Computed values

When fluorite-type strontium chloride (Fm3̄m) is calculated with HSE06@PBE, the computed min. direct gap is 6.868 eV. In experiments on SrCl2 (Fm-3m), the band gap is 7.5 eV (Cl K and L2).
When the (100) ordered Al₀.₅Ga₀.₅N surface (Pca2₁) (8.2 Å thick film) is calculated with HSE06@PBE, the computed min. direct gap is 3.345 eV.
We ran r2SCANh on the (112̄0) delafossite copper indium oxide surface (6.6 Å thick film) and found that its computed min. direct gap is 1.284 eV.
We ran HSEsol on a sheet of ZrSn3Se8 (P-3m1) (2 layers) and found that its computed min. direct gap is 0.930 eV.
We ran optB88-vdW on RbLaS₂ (rubidium lanthanum sulfide) (R3̄m) and found that its computed min. direct gap is 2.668 eV.
When the (100) AlIn₂P₂Sb surface (Imm2) (4.2 Å thick film) is calculated with HSE06@PBE, the computed min. direct gap is 2.045 eV.
When the (010) GaAl₂In₃P₃As₃ surface (Cm) (18.4 Å thick film) is calculated with DFT (PBEsol), the computed min. direct gap is 1.202 eV.
When GaInO₃ II is calculated with HSE06@PBE, the computed min. direct gap is 3.683 eV. Measurements on GaInO3 (β-Ga2O3 type, C2/m) find a band gap of 3.3 eV (approximate).
We ran DFT (PBEsol) on the (110) facet of KNaSe (potassium sodium selenide) (F4̄3m) (12.9 Å thick film) and found that its computed min. direct gap is 1.938 eV.
When the (110) facet of bismuth tantalate (BiTaO₄) (I4₁/amd) (7.9 Å thick film) is calculated with HSE06@PBE, the computed min. direct gap is 4.432 eV. Measurements on bulk BiTaO4 (P-1) find a band gap of 2.77 eV (powder, UV-visible diffuse reflectance).
We ran HSE06 hybrid DFT on the (010) surface of beta-PtI2 (P21/c) (12.8 Å film) and found that its computed min. direct gap is 1.176 eV.
When Sb₂Se₂Te (R3m) is calculated with r2SCAN+D3(BJ), the computed min. direct gap is 0.317 eV.
When ordered W₀.₅Mo₀.₅S₂ (Pm) is calculated with GLLB-SC, the computed min. direct gap is 1.963 eV. As measured, W0.5Mo0.5S2 (alloy, P63/mmc) has a smallest direct gap of 1.85 eV (photoluminescence).
When ordered InSe₀.₇₅S₀.₂₅ (Pm) is calculated with r2SCAN+D3(BJ), the computed min. direct gap is 0.918 eV.
When the (100) surface of HfSnO4 (Cmmm) (13.4 Å film) is calculated with HSE06@PBE, the computed min. direct gap is 3.425 eV.
When ordered Ge₀.₅Si₀.₅O₂ (P2₁/c) is calculated with r2SCAN+D3(BJ)-ATM, the computed min. direct gap is 4.053 eV.